(In + Sb)-doped rutile TiO2 (8-f.u. cell, Ti sites substituted with 4 In and 4 Sb), stress-free P-421m cell, most stable ordering found, in the frame of the ideal rutile cell with a ≤ b / r2SCAN+rVV10 (remark: not checked against measurements) / lattice parameter a: 4.748 Å / b lattice parameter: 4.748 Å / unit cell parameter c: 3.233 Å / cell volume divided by the number of formula units: 36.45 Å³
Y-doped wurtzite GaN with Y on 33.3% of cation sites, (0001)-oriented film at -2% biaxial strain, single Ga32Y16N48 special quasirandom structure / r²SCAN (remark: not checked against measurements) / lattice parameter a: 3.337 Å / c lattice parameter: 5.428 Å
rutile TiO2 with 1 Al for Ti and 1 Ta for Ti in 8 formula units, lowest arrangement found, (110) film clamped to the lattice of RuO2, space group Cm, the ideal rutile cell's axes a ≤ b / GGA-PBEsol (remark: not checked against measurements; for one orientation of the dopants) / lattice parameter a: 4.506 Å / b lattice parameter: 4.506 Å / unit cell parameter c: 3.094 Å / cell volume divided by the number of formula units: 31.40 Å³ / max. cell-angle deviation from 90°: 0.8 degrees
orthorhombic Pca2_1 HfO2 with La and Ti on 12.5% and 6.25% of the cation sites and compensating V_O on 3.12% of the O sites, fully relaxed, single Hf26La4Ti2O62 SQS / r²SCAN (remark: not checked against measurements; the polar phase is strongly distorted) / lattice parameter a: 5.307 Å / unit-cell parameter b: 5.124 Å / c lattice parameter: 5.125 Å
perovskite-phase SrHfO3, coherently strained (001) film, biaxial ε_∥ = -2%, P21/m symmetry, referred to pseudocubic axes with b ≥ a / r2SCAN+rVV10 (remark: not checked against measurements) / lattice parameter a: 3.994 Å / b lattice parameter: 3.994 Å / unit cell parameter c: 4.142 Å / cell volume divided by the number of formula units: 66.07 Å³ / average cation–anion–cation bond angle between linked octahedra: 156.9 degrees
a (001) superlattice of rutile TiO2 and ZrO2, 1 and 3 cation planes in turn, stress-free, space group Cmmm, the ideal rutile cell's axes a ≤ b / DFT-LDA (remark: not checked against measurements) / lattice parameter a: 4.748 Å / b lattice parameter: 4.748 Å / unit cell parameter c: 3.154 Å / cell volume divided by the number of formula units: 35.55 Å³ / max. cell-angle deviation from 90°: 0.1 degrees
Hf0.5Zr0.5O2 (polar orthorhombic Pca2₁) doped with Mg on 3.12% of the cation sublattice and charge-balanced by vacancies on 1.56% of O sites, fully relaxed, single Zr16Hf15MgO63 SQS / DFT-LDA (remark: not checked against measurements) / lattice parameter a: 5.188 Å / unit-cell parameter b: 4.996 Å / c lattice parameter: 5.026 Å
wurtzite Al0.67Sc0.33N with Gd on 2.08% of the cation sites, stress-free, one quasi-random Al31Sc16GdN48 cell / DFT-LDA (remark: not checked against measurements) / lattice parameter a: 3.261 Å / c lattice parameter: 4.925 Å
Al0.75Sc0.25N (wurtzite), Si content 6.25% of cation sites, compensating cation vacancies 2.08% of cation sites, (0001)-oriented film at -2% biaxial strain, single Al32Sc12Si3N48 special quasirandom structure / DFT-LDA (remark: not checked against measurements) / lattice parameter a: 3.130 Å / c lattice parameter: 5.041 Å
layered hexagonal (held flat) Zn0.67Mg0.33O with uncompensated vacancies on 6.25% of the O sites, stress-free, one quasi-random Zn32Mg16O45 cell / GGA-PBEsol (remark: not checked against measurements) / lattice parameter a: 3.405 Å / c lattice parameter: 4.380 Å
layered hexagonal (held flat) GaN with Ca on 8.33% of the cation sites and Ge on 8.33% of the cation sites, stress-free, one quasi-random Ga40Ca4Ge4N48 cell / r2SCAN+rVV10 (remark: not checked against measurements) / lattice parameter a: 3.371 Å / c lattice parameter: 4.617 Å
D019 MoRh3 (P63/mmc) / RPBE / lattice parameter a: 5.5293 Å / unit-cell parameter c: 4.3885 Å; vs experiment: a = 5.456, c = 4.35 Å (diffraction)